{"formula": "Cs4Br3Cl", "sg": "Im-3m", "xc": "DFT (PBEsol)", "lowest zone-centre optic mode frequency (negative when imaginary) [cm-1]": 19.74, "one-third of the trace of the high-frequency dielectric tensor": 3.134, "direction-averaged n(0)": 1.770, "optical anisotropy Δn (n_e − n_o)": 0.000}
{"formula": "SnSSe", "case": "two-dimensional (2D) nanosheet, +2.4% biaxial strain in its plane", "xc": "SCAN", "ΔE vs. the undeformed cell [meV atom⁻¹]": 12.91, "mean normal membrane stress (tension positive) [N/m]": 2.039}
{"formula": "PbSnTe2", "sg": "Pmma", "case": "-0.5% biaxial strain in the (001) plane", "xc": "DFT (PBE)", "remark": "doubtful", "N(E) within ~0.2 eV of E_F [states/eV per atom]": 0.092}
{"formula": "ScInN2", "sg": "P4/mmm", "case": "at 3 GPa", "xc": "SevenNet-0 (machine-learned potential)", "remark": "without LO-TO splitting", "highest Γ-point phonon frequency [cm-1]": 455}
{"formula": "γ-MoC", "sg": "P-6m2", "case": "at 3 GPa", "xc": "DFT (PBE)", "lowest zone-centre optic mode frequency (negative when imaginary) [cm-1]": 527.6}
{"formula": "LaCoIn3Ga", "sg": "Cmcm", "xc": "DFT (PBE)", "formation energy [eV/atom]": -0.30}
{"formula": "InBi", "sg": "P4/nmm", "case": "-1.2% uniaxial strain along [001]", "xc": "PET-OMat-S (machine-learned potential)", "remark": "without LO-TO splitting", "highest Γ-point phonon frequency [cm-1]": 122}
{"formula": "wurtzite AlP", "sg": "P63mc", "xc": "DFT (PBE)", "computed minimum direct energy gap [eV]": 2.421, "experiment": "AlP (zincblende, F-43m): smallest direct gap 3.58 eV (300 K)"}
{"formula": "BaB2S4", "sg": "Cc", "case": "+1.2% biaxial strain in the (100) plane", "xc": "DFT (PBEsol)", "electron effective mass m* [m_0]": 1.12}
{"formula": "HgBr", "sg": "I4/mmm", "xc": "PET-OMAD-S+D3(BJ) (machine-learned potential)", "atomic volume [Å³ per atom]": 27.5, "experiment": "volume 30.00 Å³/atom (diffraction)"}
{"formula": "Ca2LaNbO6", "sg": "Pmm2", "xc": "SevenNet-0 (machine-learned potential)", "formation energy [eV/atom]": -2.88}
{"formula": "InGaS2", "sg": "P63mc", "xc": "PBE+D3", "atomic volume [Å³ per atom]": 24.2}